Pb<sub>4</sub>AsI<sub>5</sub> [C2/m] was studied in BLYP, where its CBM effective mass equals 0.23 m0.
The point defect S<sub>O</sub> (5-fold site) in palmierite-type Sr<sub>3</sub>V<sub>2</sub>O<sub>8</sub> (1 in 32) was studied in MGGAC, where its calculated widest band gap in the vicinity of the Fermi level equals 3.766 eV and its calculated gap between the highest occupied and lowest unoccupied levels equals 3.766 eV. Measurements on undoped Sr3V2O8 (R-3m) find a band gap of 3.45 eV (powder, 295 K, UV-visible diffuse reflectance).
CrN [I4/m] was studied in DFT (PBEsol), where its average volume per atom equals 10.8 A^3/atom. As measured, CrN (Fm-3m) has a volume of 8.92 Å³/atom (diffraction).
Within r2SCAN+rVV10, the point defect Bi<sub>Ni</sub><sup>0</sup> (12-fold site) in Ni<sub>5</sub>GaBi [P4/mmm] (28-atom cell, from the pure elements) is found to have an E<sub>f</sub> of 3.53 eV.
The point defect V<sub>Ag</sub><sup>0</sup> in TaCo<sub>4</sub>Ag [F-43m] (24-atom cell) was studied in optB86b-vdW, where its N(E) within ~0.4 eV of E<sub>F</sub> equals 1.363 states/eV per atom, its degree of spin polarisation around E<sub>F</sub> equals -47.33 %, its net spin magnetic moment per cell equals 13.72 μB and its largest atomic spin magnetic moment equals 1.013 μB.
Within HSE06 hybrid DFT, a neutral Zn vacancy in TaPd9Zn2 [P4/mmm] (48-atom cell, from the pure elements) (remark: doubtful: it includes the strain energy of another functional's geometry) is found to have an E<sub>f</sub> of 3.01 eV.
Within HSE06 hybrid DFT, the (11-20) surface of ZrNbCGe [P-3m1] (4.9 Å film) (remark: doubtful: it includes the strain energy of another functional's geometry) is found to have a specific surface energy of 2.30 J/m^2.
Ba<sub>2</sub>IrBiO<sub>6</sub> [P-1] was studied in HSEsol (remark: doubtful), where its largest atomic spin magnetic moment equals 1.023 μB.
Within SevenNet-0 (machine-learned potential), Zr<sub>4</sub>AuAs [P4/mcc] is found to have an average volume per atom of 20.7 A^3/atom.
Within HSE06 hybrid DFT, a nanosheet of MnSnS<sub>4</sub> [P2/m] (3 layers) (remark: doubtful) is found to have a CBM depth below vacuum of 5.93 eV.
Within HSE06 hybrid DFT, Zn substituting for Al (4-fold site) in La2Pt4Al3Sn [P-4m2] (6.67% Zn) is found to have a N(E) within ~0.4 eV of E<sub>F</sub> of 0.469 states/eV per atom.
The (010) surface of Ba3Cu2O5 [Immm] (6.1 Å film) was studied in HSE06 hybrid DFT, where its CBM depth below vacuum equals 2.73 eV.